First-principles data

PET-MAD-S 1.6+D3(BJ) (machine-learned potential) gives InSbS3 (space group C2/m) (-1% biaxial strain in the (100) plane) (remark: without LO-TO splitting) a highest-frequency Γ mode without LO–TO splitting of 329 cm^-1.
r²SCAN+D3(BJ)-ATM gives body-centered cubic elemental barium (+3% equibiaxial strain in (001)) a basal-plane ρλ of 25.44 10⁻¹⁶ Ω m², a bulk resistivity × MFP, c direction of 27.95 10⁻¹⁶ Ω m², an E_strained − E_unstrained of 4.707 meV per atom and an average in-plane stress (σxx + σyy)/2 (tensile > 0) of 0.388 GPa.
BEEF-vdW predicts that RbSrMgIn (space group F-43m) has a volume per atom of 40.7 Å³ per atom.
PET-MAD-S 1.6 (machine-learned potential) predicts that As1 Bi2 P1 Sn2 Zn2 (space group P1) has a Voigt–Reuss–Hill shear modulus of 25.55 GPa, a modulus of elasticity (Hill average) of 65.18 GPa, a frequency of the highest optical mode at Γ in the computed cell of 309.5 cm^-1, a mixing enthalpy with respect to C2 Zn2Sn2P3As and C2 Zn2Sn2Bi3As of 23.29 meV per atom, a polycrystalline Poisson's ratio ν (Hill average) of 0.276 and an isotropic aggregate VP of 3.579 km s⁻¹.
AM05 gives Mn3 Si2 W3 (space group R32) a density of states N(E) averaged over approximately EF ± 0.4 eV of 0.838 states/eV per atom and a mixing enthalpy with respect to Pm-3n Mn3Si and Pm-3n W3Si of 7.756 meV per atom.
hybrid DFT (HSE06) predicts that Cu2 La1 Lu1 O2 Te2 (space group P4mm) has a density ρ of 7.794 g/cc, a mean NN distance of 2.469 Å, an a-axis lattice constant of 4.053 Å, a c-axis length of 9.445 Å and a mean distance between the tellurium site and the 4 closest atoms of 2.661 Å.
HSE12 gives η-Ti3N2 (space group R-3m) a density of states N(E) averaged over approximately EF ± 0.2 eV of 0.223 states/eV per atom.
hybrid DFT (HSE06) predicts that Al1 Se1 Si1 (space group R-3m) has a calculated energy band gap of 1.79 eV.
hybrid DFT (HSE06) gives Ga5N2As3 (space group Imm2) a formation enthalpy of -0.26 eV/atom.
hybrid DFT (HSE06) gives Ga2 Si1 Zr1 (space group P4/mmm) (remark: doubtful) an average vF of 7.192 10⁵ m/s.
DFT (PBEsol) gives Au1 Fe4 Zr1 (space group F-43m) a net magnetization of 1.25 μB per atom.
HSE06+D3 predicts that Ag1 Ca1 I1 Se1 (space group R-3m) has a calculated energy band gap of 2.52 eV.
DFT (PBEsol) predicts that Ir4 Ni1 Pd3 Si4 (space group I-42m) (remark: without LO-TO splitting) has a highest-frequency Γ mode without LO–TO splitting of 468 cm^-1.
DFT (LDA) predicts that Zr3S4Se2 (space group C2/m) (remark: doubtful: it includes the strain energy of another functional's geometry) has a formation enthalpy of -1.57 eV/atom.
r²SCAN+rVV10 predicts that Cl1 Po1 (space group C2/m) has an average electron effective mass of 0.23 m₀.
DFT (r2SCAN) predicts that ordered In0.5Ga0.5Sb (space group P2/m) has a mean distance between the gallium site and the 6 closest atoms of 2.909 Å.
r²SCAN+SOC gives Ir1 Mo1 Pt1 W1 (space group Pmmm) a formation enthalpy of -0.27 eV/atom.
DFT (r2SCAN) predicts that YHf2N3 (space group P-3m1) (+1% uniaxial strain along [0001]) has an average lateral strain of -0.232 %.
PET-OMat-S (machine-learned potential) gives Ta5 V1 (space group P4/mmm) (remark: without LO-TO splitting) a highest-frequency Γ mode without LO–TO splitting of 191 cm^-1.
DFT (r2SCAN) gives monoclinic Cu2SiS3 (+3% (001) biaxial strain, out-of-plane dimension fixed) (remark: without LO-TO splitting) a highest-frequency Γ mode without LO–TO splitting of 520 cm^-1.
DFT (PBEsol) predicts that Be1 Cd2 S2 Se1 (space group Imm2) has an average electron effective mass of 0.16 m₀.
DFT (r2SCAN) gives Au5 V1 (space group P2/m) (+1.5% (001) biaxial strain, out-of-plane dimension fixed) a net magnetization of 0.00 μB per atom.
MACE-MPA-0 (machine-learned potential) predicts that Cu2 Na2 Sn1 Te4 (space group C2/m) has a formation enthalpy of -0.42 eV/atom.
DFT (LDA) gives Pt1 S6 Zr2 (space group P-3m1) (remark: doubtful: it includes the strain energy of another functional's geometry) a formation enthalpy of -1.30 eV/atom.
DFT (LDA) predicts that Al1 As1 Ga1 Sb1 (space group Cc) has a formation enthalpy of -0.28 eV/atom.
rVV10 gives InCl3 (space group C2/m) a calculated energy band gap of 2.96 eV.
DFT (LDA) gives TeSe2 (space group C2) (remark: doubtful: it relaxed to a cell whose proportions differ from the given one's by over 8%) a volume per atom of 25.2 Å³ per atom.
hybrid DFT (HSE06) gives RuNi7 (space group Fm-3m) a formation enthalpy of -0.01 eV/atom.
hybrid DFT (HSE06) gives L12 VPd3 (+2.25% [111] uniaxial strain) (remark: not the ground state) a calculated energy band gap of 0.00 eV.
PBEsol+D3(BJ)-ATM predicts that Mg4TeSe3 (space group Pm-3m) has a volume per atom of 20.9 Å³ per atom.
rMS-RPBEl gives KSnAs (space group R3m) a volume per atom of 33.4 Å³ per atom. Experimentally, KSnAs (P63mc) has a volume of 31.21 Å³/atom (diffraction).
hybrid DFT (HSE06) predicts that Li4 Po1 Te1 (space group P4/mmm) has a calculated energy band gap of 2.75 eV.